Computed values

[r²SCAN] TaNi2Si2 (space group I4/mmm): D_calc = 9.307 g/cm^3, mean nearest-neighbour (NN) spacing = 2.338 Å, unit-cell edge length a = 3.575 Å, c lattice constant = 9.895 Å, average Ta-site bond length (16 nearest neighbors) = 2.914 Å
[r²SCAN] AgAu (space group #166): D_calc = 14.55 g/cm^3, mean nearest-neighbour (NN) spacing = 2.897 Å, unit-cell edge length a = 2.897 Å, c lattice constant = 14.36 Å, shortest Au–X distance (X any atom) = 2.897 Å
[HSE06+D3] Kr (space group #225) (remark: doubtful: two programs disagree under rVV10): D_calc = 2.467 g/cm^3; vs experimental value: Kr (fcc, Fm-3m): density = 3.07 g/cm³
[r²SCAN] CuBiBaS3 (space group #63): D_calc = 5.810 g/cm^3, mean nearest-neighbour (NN) spacing = 2.581 Å, unit-cell edge length a = 4.083 Å, b lattice parameter = 13.48 Å, c lattice constant = 10.51 Å, mean first-shell distance at the S site = 2.531 Å
[HSE06] Zn3Mg2Se2O3 (space group #1): D_calc = 4.731 g/cm^3, mean nearest-neighbour (NN) spacing = 2.080 Å, unit-cell edge length a = 5.090 Å, b lattice parameter = 6.064 Å, c lattice constant = 6.158 Å, average Se-site bond length (4 nearest neighbors) = 2.472 Å
[r²SCAN] Cu4CaSb2 (space group #136): D_calc = 7.035 g/cm^3, mean nearest-neighbour (NN) spacing = 2.652 Å, unit-cell edge length a = 7.840 Å, c lattice constant = 4.130 Å, average Sb-site bond length (6 nearest neighbors) = 2.647 Å
[GGA-PBEsol] Ni7Ta (space group #187): D_calc = 11.01 g/cm^3, mean nearest-neighbour (NN) spacing = 2.469 Å, unit-cell edge length a = 5.033 Å, c lattice constant = 4.068 Å, average Ta-site bond length (12 nearest neighbors) = 2.523 Å
[r²SCAN] CuInLaTeSe2 (space group #6): D_calc = 5.743 g/cm^3, mean nearest-neighbour (NN) spacing = 2.749 Å, unit-cell edge length a = 9.137 Å, b lattice parameter = 4.159 Å, c lattice constant = 9.392 Å, cell angle beta (conventional cell) = 102.4 °
[GGA-PBEsol] ordered Au2Se0.5S0.5 (space group #166): D_calc = 13.61 g/cm^3, mean nearest-neighbour (NN) spacing = 2.634 Å, unit-cell edge length a = 3.409 Å, c lattice constant = 65.39 Å, mean first-shell distance at the Au site = 2.693 Å
[r2SCAN+rVV10] Ge3S4Te2 (space group #164): D_calc = 5.016 g/cm^3, mean nearest-neighbour (NN) spacing = 2.530 Å, unit-cell edge length a = 3.474 Å, c lattice constant = 19.05 Å, mean first-shell distance at the Ge site = 2.418 Å
[r2SCAN+rVV10] MoNbS4 (space group #164): D_calc = 4.666 g/cm^3, mean nearest-neighbour (NN) spacing = 2.439 Å, unit-cell edge length a = 3.256 Å, c lattice constant = 24.59 Å, average S-site bond length (3 nearest neighbors) = 2.439 Å
[GGA-PBEsol] SnIn3Au3Co (space group #25), AFM stacking of FM (100) layers: D_calc = 11.90 g/cm^3, mean nearest-neighbour (NN) spacing = 2.714 Å
[r²SCAN] W5V7 (space group #65): D_calc = 12.26 g/cm^3, mean nearest-neighbour (NN) spacing = 2.641 Å, unit-cell edge length a = 6.124 Å, b lattice parameter = 18.37 Å, c lattice constant = 3.073 Å, mean first-shell distance at the V site = 2.808 Å
[GGA-PBEsol] Ni3Ir5 (space group #119): D_calc = 18.40 g/cm^3, mean nearest-neighbour (NN) spacing = 2.589 Å, unit-cell edge length a = 3.701 Å, c lattice constant = 14.99 Å, average Ir-site bond length (12 nearest neighbors) = 2.630 Å
[r²SCAN] NbBaN2O8 (space group #164): D_calc = 4.049 g/cm^3, mean nearest-neighbour (NN) spacing = 1.546 Å, unit-cell edge length a = 4.931 Å, c lattice constant = 7.523 Å, average N-site bond length (4 nearest neighbors) = 1.381 Å
[HSE06] BiTiBaNaO6 (space group #216), ε_biax = -1% in the (001) plane: D_calc = 6.595 g/cm^3, mean nearest-neighbour (NN) spacing = 2.132 Å, minimum first-shell distance around Ba = 2.823 Å, distance from Ba to its farthest first-shell neighbor = 2.846 Å, ε_⊥ (normal to the (001) plane) = 0.595 %
[GGA-PBEsol] NiCu4Al2 (space group R-3m): D_calc = 7.180 g/cm^3, mean nearest-neighbour (NN) spacing = 2.493 Å, unit-cell edge length a = 2.644 Å, c lattice constant = 42.03 Å, average Ni-site bond length (12 nearest neighbors) = 2.556 Å
[r²SCAN] In5BiSe4 (space group Immm): D_calc = 6.922 g/cm^3, mean nearest-neighbour (NN) spacing = 2.890 Å, unit-cell edge length a = 4.177 Å, b lattice parameter = 6.003 Å, c lattice constant = 21.03 Å, average In-site bond length (6 nearest neighbors) = 2.977 Å
[HSE06] ZnNiGe6N6 (space group #225): D_calc = 2.431 g/cm^3, mean nearest-neighbour (NN) spacing = 1.703 Å, unit-cell edge length a = 12.07 Å, mean first-shell distance at the Ge site = 1.618 Å
[r²SCAN] ordered Hf0.5Zr0.5Fe2 (space group #164): D_calc = 9.243 g/cm^3, mean nearest-neighbour (NN) spacing = 2.633 Å, unit-cell edge length a = 5.010 Å, c lattice constant = 8.151 Å, average Zr-site bond length (16 nearest neighbors) = 2.973 Å
[r²SCAN] Ni2TiSi3 (space group #160): D_calc = 5.063 g/cm^3, mean nearest-neighbour (NN) spacing = 2.343 Å, unit-cell edge length a = 3.835 Å, c lattice constant = 19.28 Å, average Ti-site bond length (10 nearest neighbors) = 2.606 Å
[r²SCAN] BiPb4Nb4Sb3 (space group #107): D_calc = 10.40 g/cm^3, mean nearest-neighbour (NN) spacing = 2.927 Å, unit-cell edge length a = 5.759 Å, c lattice constant = 17.09 Å, average Pb-site bond length (8 nearest neighbors) = 2.967 Å
[GGA-PBEsol] Zn3Co5 (space group #65): D_calc = 9.045 g/cm^3, mean nearest-neighbour (NN) spacing = 2.481 Å, unit-cell edge length a = 7.013 Å, b lattice parameter = 7.207 Å, c lattice constant = 3.566 Å, average Co-site bond length (12 nearest neighbors) = 2.513 Å
[r²SCAN] Pb2CSn (space group #40): D_calc = 8.626 g/cm^3, mean nearest-neighbour (NN) spacing = 2.224 Å, unit-cell edge length a = 3.684 Å, b lattice parameter = 10.69 Å, c lattice constant = 10.66 Å, mean first-shell distance at the Pb site = 2.321 Å
[r²SCAN] Co4MgIn3 (space group P4/mmm): D_calc = 8.736 g/cm^3, mean nearest-neighbour (NN) spacing = 2.641 Å, unit-cell edge length a = 3.075 Å, c lattice constant = 12.15 Å, average Mg-site bond length (8 nearest neighbors) = 2.637 Å
[r²SCAN] Cu3Au-type Pt3Ti: D_calc = 17.39 g/cm^3, mean nearest-neighbour (NN) spacing = 2.775 Å, unit-cell edge length a = 3.925 Å, average Ti-site bond length (12 nearest neighbors) = 2.775 Å; vs experimental value: a = 3.916 Å (experimental value quoted from earlier literature)
[HSE06] BiCa4Te2Br (space group #66): D_calc = 4.506 g/cm^3, mean nearest-neighbour (NN) spacing = 3.146 Å, unit-cell edge length a = 9.033 Å, b lattice parameter = 12.69 Å, c lattice constant = 9.056 Å
[GGA-PBEsol] InCo3Mn2 (space group #164): D_calc = 9.140 g/cm^3, mean nearest-neighbour (NN) spacing = 2.420 Å, unit-cell edge length a = 4.082 Å, c lattice constant = 10.11 Å, average In-site bond length (8 nearest neighbors) = 2.548 Å
[GGA-PBEsol] PdNi6Ag2In3 (space group P3m1): D_calc = 9.968 g/cm^3, mean nearest-neighbour (NN) spacing = 2.516 Å, unit-cell edge length a = 4.251 Å, c lattice constant = 10.85 Å, average Ag-site bond length (14 nearest neighbors) = 2.878 Å
[GGA-PBEsol] Ag3CeAs2 (space group #164): D_calc = 8.697 g/cm^3, mean nearest-neighbour (NN) spacing = 2.726 Å, unit-cell edge length a = 4.395 Å, c lattice constant = 7.003 Å, average As-site bond length (10 nearest neighbors) = 2.954 Å
[HSE06] Na2CsAs (space group #160): D_calc = 2.833 g/cm^3, mean nearest-neighbour (NN) spacing = 3.110 Å, unit-cell edge length a = 5.108 Å, c lattice constant = 19.75 Å, shortest Na–X distance (X any atom) = 2.950 Å
[GGA-PBEsol] FeMnNbSc (space group #131): D_calc = 7.322 g/cm^3, mean nearest-neighbour (NN) spacing = 2.636 Å